Computed values

OsRu3P8 (C2/m) was studied in PET-OMat-S (machine-learned potential), where its volume equals 14.8 Å³ per atom. Measurements on Co (Fm-3m) find a volume of 11.13 Å³/atom (diffraction). Co (Fm-3m) was studied in DFT-PBEsol, where its volume equals 10.5 Å³ per atom. In experiments on YNbO4 (C2/c), the volume is 12.22 Å³/atom (diffraction). yttrium niobium oxide (YNbO4) (No. 13) was studied in MACE-MPA-0 (machine-learned potential), where its volume equals 12.7 Å³ per atom. When ZnAl2O4 (Fd-3m) is measured, the volume is 9.46 Å³/atom (diffraction). ZnAl2O4 spinel (Fd-3m) was studied in DFT-PBEsol, where its volume equals 9.5 Å³ per atom. ordered BaTe0.5Se0.5 (No. 123) was studied in PBE+D4, where its volume equals 39.3 Å³ per atom. Within DFT-PBE, mercury rhenium oxide (HgReO3) (No. 221) is found to have a volume of 12.3 Å³ per atom. Within EAM (force field), PtAg3Cu4 intermetallic (No. 160) is found to have a volume of 14.3 Å³ per atom. potassium rubidium hafnium chloride (KRbHfCl6) (No. 216) was studied in SevenNet-0 (machine-learned potential), where its volume equals 30.4 Å³ per atom. Experimentally, ScN (Fm-3m) has a volume of 11.46 Å³/atom (diffraction). Within DFT-r2SCAN, rock-salt ScN (No. 225) is found to have a volume of 11.4 Å³ per atom. In the lab, Cu (Fm-3m) shows a volume of 11.49 Å³/atom (180 K, diffraction). Cu (No. 225) was studied in DFT-r2SCAN, where its volume equals 11.5 Å³ per atom. MnPS3 (No. 12) was studied in rVV10 (remark: not the ground state), where its volume equals 20.9 Å³ per atom. Within SevenNet-0 (machine-learned potential), magnesium zinc telluride (MgZn2Te3) (No. 156) is found to have a volume of 31.1 Å³ per atom.